DFT-PBE gives trigonal Ta2VC3 (P-3m1) an electronic DOS in a window of about ±0.2 eV centered on the Fermi energy of 0.406 states/eV per atom.
optB88-vdW predicts that CoPd2NiGe4 (Pm) has an electronic DOS in a window of about ±0.2 eV centered on the Fermi energy of 0.317 states/eV per atom.
PBE+D4 gives P (Cmce) (+2.4% biaxial strain in the (010) plane, other dimensions held) an electronic DOS in a window of about ±0.2 eV centered on the Fermi energy of 0.036 states/eV per atom, an energy difference ΔE with respect to the unstrained lattice of 10.34 meV atom⁻¹ and an average of the two in-plane principal stresses (tension taken as positive) of 3.571 GPa.
RPBE predicts that trigonal InGa2Sb2As (P3m1) has an electronic DOS in a window of about ±0.2 eV centered on the Fermi energy of 0.069 states/eV per atom.
DFT-PBEsol predicts that orthorhombic NbMo3 (Cmmm) (+2% uniaxial strain along [010]) has an electronic DOS in a window of about ±0.2 eV centered on the Fermi energy of 0.511 states/eV per atom, a mean carrier speed at the Fermi energy of 7.178 10⁵ m/s, an energy difference ΔE with respect to the unstrained lattice of 4.986 meV atom⁻¹ and an axial stress under uniaxial loading (tensile positive) of 5.142 GPa.
DFT (r2SCAN) predicts that Ti3V2N5 (Immm) (-1.5% uniaxial strain along [100], other dimensions held) has an electronic DOS in a window of about ±0.2 eV centered on the Fermi energy of 0.620 states/eV per atom, an energy difference ΔE with respect to the unstrained lattice of 3.861 meV atom⁻¹ and an axial stress under uniaxial loading (tensile positive) of -8.609 GPa.
PBE+D3(BJ) predicts that trigonal NbSnTe4 (P3m1) has an electronic DOS in a window of about ±0.2 eV centered on the Fermi energy of 0.826 states/eV per atom.
DFT (r2SCAN) gives tetragonal PdAg3 (I4/mmm) (+1.5% uniaxial strain along [001]) an electronic DOS in a window of about ±0.2 eV centered on the Fermi energy of 0.273 states/eV per atom and a mean carrier speed at the Fermi energy of 10.78 10⁵ m/s.
DFT-PBEsol predicts that Pd2Si (Fm-3m) has an electronic DOS in a window of about ±0.2 eV centered on the Fermi energy of 0.575 states/eV per atom and a mean carrier speed at the Fermi energy of 5.506 10⁵ m/s.
r2SCAN+rVV10 gives cubic bismuth antimonide (BiSb) (F-43m) an electronic DOS in a window of about ±0.2 eV centered on the Fermi energy of 0.465 states/eV per atom and a mean carrier speed at the Fermi energy of 5.368 10⁵ m/s.
DFT-PBEsol gives hexagonal Li6CS (P-6m2) an electronic DOS in a window of about ±0.2 eV centered on the Fermi energy of 0.108 states/eV per atom.
DFT (LDA) gives orthorhombic Na2PbPBr (Cmmm) (remark: doubtful) an electronic DOS in a window of about ±0.2 eV centered on the Fermi energy of 0.184 states/eV per atom.
DFT-PBE gives a sheet of indium(III) telluride (In2Te3) (+1% biaxial strain in its plane) an electronic DOS in a window of about ±0.2 eV centered on the Fermi energy of 0.383 states/eV per atom.
DFT (r2SCAN) gives orthorhombic HfWO4 (Cmmm) (-3% uniaxial strain along [001]) an electronic DOS in a window of about ±0.2 eV centered on the Fermi energy of 0.621 states/eV per atom and an energy difference ΔE with respect to the unstrained lattice of 6.539 meV atom⁻¹.
DFT (LDA) predicts that hexagonal FeHI (P63/mmc) (remark: not the ground state) has an electronic DOS in a window of about ±0.2 eV centered on the Fermi energy of 0.920 states/eV per atom, a spin polarization around the Fermi energy of -71.38 % and a highest spin magnetic moment among all atomic sites of 2.201 Bohr magnetons.
DFT-PBEsol predicts that rock-salt ScSb (Fm-3m) has an electronic DOS in a window of about ±0.2 eV centered on the Fermi energy of 0.185 states/eV per atom and a mean carrier speed at the Fermi energy of 6.805 10⁵ m/s.
vdW-DF-C09 gives a sheet of NbPtS4 (+2.4% biaxial strain in its plane) (remark: doubtful: the average over energy may be far from the value at the Fermi level itself, and can even change the other way) an electronic DOS in a window of about ±0.2 eV centered on the Fermi energy of 0.580 states/eV per atom.
DFT-PBE predicts that NiAs-type iron(II) oxide (+4.5% uniaxial strain along [11-20], other dimensions held) has an electronic DOS in a window of about ±0.2 eV centered on the Fermi energy of 0.853 states/eV per atom, a mean carrier speed at the Fermi energy of 1.851 10⁵ m/s, a highest spin magnetic moment among all atomic sites of 3.231 Bohr magnetons, an energy difference ΔE with respect to the unstrained lattice of 12.29 meV atom⁻¹ and an axial stress under uniaxial loading (tensile positive) of 8.767 GPa. Measurements on FeO (Fm-3m) find an ordered moment of 4.03 μB (for Fe, for the composition Fe₀.₉₉O, at 8 K, by neutron diffraction, on a powder).
DFT-PBEsol gives orthorhombic ordered Mo0.25W0.75 (Ama2) (remark: doubtful) an electronic DOS in a window of about ±0.2 eV centered on the Fermi energy of 0.430 states/eV per atom.
WC gives SrRu2As2 (I4/mmm) (-1% uniaxial strain along [100]) an electronic DOS in a window of about ±0.2 eV centered on the Fermi energy of 0.353 states/eV per atom.
DFT-PBE gives bcc tantalum (+2.4% uniaxial strain along [110]) an electronic DOS in a window of about ±0.2 eV centered on the Fermi energy of 1.378 states/eV per atom, a mean carrier speed at the Fermi energy of 5.729 10⁵ m/s, an energy difference ΔE with respect to the unstrained lattice of 6.062 meV atom⁻¹ and an axial stress under uniaxial loading (tensile positive) of 4.509 GPa.
DFT-PBE predicts that tetragonal Fe2Sb (P4/nmm) has an electronic DOS in a window of about ±0.2 eV centered on the Fermi energy of 0.801 states/eV per atom, a spin polarization around the Fermi energy of -32.30 % and a highest spin magnetic moment among all atomic sites of 2.536 Bohr magnetons.
DFT (r2SCAN) predicts that CoNiAl2 (P4/mmm) (+4.5% shear strain between [100] and [001]) has an electronic DOS in a window of about ±0.2 eV centered on the Fermi energy of 0.343 states/eV per atom, a mean carrier speed at the Fermi energy of 6.462 10⁵ m/s, a spin polarization around the Fermi energy of 21.37 % and a highest spin magnetic moment among all atomic sites of 0.776 Bohr magnetons.
DFT (r2SCAN) predicts that trigonal Y2PTe2S (P-3m1) has an electronic DOS in a window of about ±0.2 eV centered on the Fermi energy of 1.034 states/eV per atom.